Calculated properties

Task: estimate the DFT-HSE06 result for UVC<sub>2</sub> (uranium vanadium carbide) (Pnma, No. 62) (uniaxially strained by +0.75% along [001]).
Answer: computed bandgap energy 0.00 eV

Task: estimate the DFT-HSE06 result for Ge3Bi2Te6 (R3m) (-0.75% uniaxial strain along [11-20]).
Answer: computed bandgap energy 0.00 eV
Experiment gives unstrained Ge3Bi2Te6 (R-3m) a band gap of 0.24 eV (0 K, intrinsic conductivity against temperature).